InScMo2O8 (P-3m1, trigonal), same cell size and shape as InAlMo2O8 by DSH => calculated min. direct gap 4.234 eV
AuAlS2 (P6_3/mmc, hexagonal) by evGW@r²SCAN => calculated min. direct gap 3.064 eV
Rb3NbSeTe3 (R3m, rhombohedral) by B1WC => calculated min. direct gap 2.072 eV
ordered Ga0.5Al0.5N (R3m, rhombohedral), at 4 GPa by evGW0@r²SCAN => calculated min. direct gap 4.676 eV
magnesium telluride (MgTe) (R-3m, rhombohedral), -3% uniaxial deformation along [11-20], cell otherwise fixed by CAM-B3LYP => calculated min. direct gap 5.715 eV; vs experiment: unstrained MgTe (F-43m): band gap = 3.5 eV (quoted in the Experimental column of Table 1)
Pb4SnSTe4 (R-3m, rhombohedral), +1% (10-10) biaxial strain by DFT (r2SCAN) => calculated min. direct gap 0.713 eV
CaWO4 (I41/a) by DFT (LDA) => calculated min. direct gap 4.035 eV
NaAg2ScCl6 (R-3, rhombohedral), uniaxial [1-100] strain of +1% by hybrid DFT (HSE06) (remark: doubtful: the cell may not be fully relaxed) => calculated min. direct gap 4.780 eV, energy relative to the unstrained structure 0.059 meV per atom
Ca2Al3GaTe8 (Pm) by optB88-vdW => calculated min. direct gap 1.203 eV
In2AlGaSe6 (P1), at 2 GPa by hybrid DFT (HSE06) => calculated min. direct gap 1.977 eV
tin(IV) oxide (SnO2) (Pbca, orthorhombic), +1.5% (001) biaxial strain by rev-vdW-DF2 => calculated min. direct gap 0.737 eV; vs experiment: SnO2 (P42/mnm): band gap = 3.5 eV (n-type electrode)
Ac2Lu2Te5S (Cm, monoclinic), -0.8% (010) biaxial strain by hybrid DFT (HSE06) => calculated min. direct gap 1.321 eV, energy relative to the unstrained structure 1.333 meV per atom, mean biaxial stress (tension positive) -0.818 GPa
Sr3AsP (Pmmn, orthorhombic) by r²SCANh+SOC => calculated min. direct gap 1.728 eV
aluminium orthovanadate (AlVO4) (P2/c, monoclinic), at 3 GPa by WC => calculated min. direct gap 1.573 eV
CdPbTeO6 (P312, trigonal) by DFT (r2SCAN) => calculated min. direct gap 1.532 eV
LiIrSe2 (R-3m, rhombohedral), +3% biaxial strain in (11-20), no Poisson relaxation by DFT (LDA) => calculated min. direct gap 0.734 eV
CuCOBr (Pmn2_1, orthorhombic) by SOGGA11-X => calculated min. direct gap 6.066 eV
Rb2I2BrCl (Cm, monoclinic) by hybrid DFT (HSE06) => calculated min. direct gap 3.014 eV
Ga5PAs3Sb (Imm2, orthorhombic) by hybrid DFT (HSE06) => calculated min. direct gap 1.168 eV
Ga3BP4 (R3m, rhombohedral), uniaxial [0001] strain of -2% by GW (G0W0@HSE06) => calculated min. direct gap 1.761 eV
AuNCO (Cmcm, orthorhombic), same cell size and shape as AgNCO by PBE0 => calculated min. direct gap 2.529 eV
GaAl2NP2 (Imm2, orthorhombic), at 3 GPa by hybrid DFT (HSE06) => calculated min. direct gap 1.377 eV
wurtzite cadmium monosulfide, +2% uniaxial deformation along [0001], cell otherwise fixed by AM05 => calculated min. direct gap 1.103 eV; vs experiment: unstrained CdS (hexagonal, P63mc): band gap = 2.42 eV
KAuGe2 (P4/mmm, tetragonal) by GW (G0W0@HSE06) => calculated min. direct gap 1.571 eV
Cs4RbCuO2Te (P4/mmm, tetragonal) by hybrid DFT (HSE06) => calculated min. direct gap 1.976 eV
InGaAl3Sb5 (Imm2, orthorhombic) by PBEsol+D3(BJ) => calculated min. direct gap 0.593 eV
RbK5P2 (P3m1), +1.5% biaxial strain in the (0001) plane by DFT (LDA) => calculated min. direct gap 0.305 eV
2-MnP4 (P-1), -1% biaxial strain in the (010) plane by hybrid DFT (HSE06) => calculated min. direct gap 1.665 eV, energy relative to the unstrained structure 3.682 meV per atom, mean biaxial stress (tension positive) -4.259 GPa; vs experiment: unstrained MnP4 (monoclinic 8-layer (8L), C2/c): band gap = 0.28 eV (single crystal, thermal gap, twice the resistivity activation energy, resistivity vs temperature)
Ba3SSe2 (P-3m1, trigonal) by hybrid DFT (HSE06) => calculated min. direct gap 3.133 eV
Tl3Ga3SeS2Te3 (P1, triclinic) by HSE06+D3(BJ) => calculated min. direct gap 0.976 eV
ordered In0.25Ga0.75N (Pm, monoclinic) by GW (G0W0@r²SCAN) => calculated min. direct gap 2.205 eV; vs experiment: In0.25Ga0.75N (alloy, P63mc): band gap = 2.55 eV (film, 105 nm, 295 K, optical transmission)
Ba2MgP2 (Cmc2_1, orthorhombic) by DD-r²SCANH => calculated min. direct gap 2.106 eV